Calculated properties

compound	space group	case	theory	volume [Å³ per atom]	observed
Li2PdAl	F-43m	-	SCAN	13.7	volume 13.72 Å³/atom (diffraction)
TaNb3Se8	P2/m	-	GFN1-xTB (tight binding)	18.5	-
C2HfTa	R-3m, rhombohedral	-	vdW-DF-cx	11.6	-
CuPtSn2	Pnnm, orthorhombic	ε_biax = +1.5% in the (001) plane	DFT (PBE)	20.3	-
cubic BTO	-	-	DFT (PBEsol)	12.6	volume 12.89 Å³/atom (diffraction)
ordered ZrS0.5Se1.5	P3m1, trigonal	-	PBE+D3(BJ)	23.7	-
B2S2Te	I41md	-1.2% uniaxial strain along [110]	PET-MAD-S 1.6 (machine-learned potential)	16.9	-
ordered Sn0.5Ge0.5	P3m1, trigonal	ε_biax = -2% in the (0001) plane	r2SCAN meta-GGA	28.0	-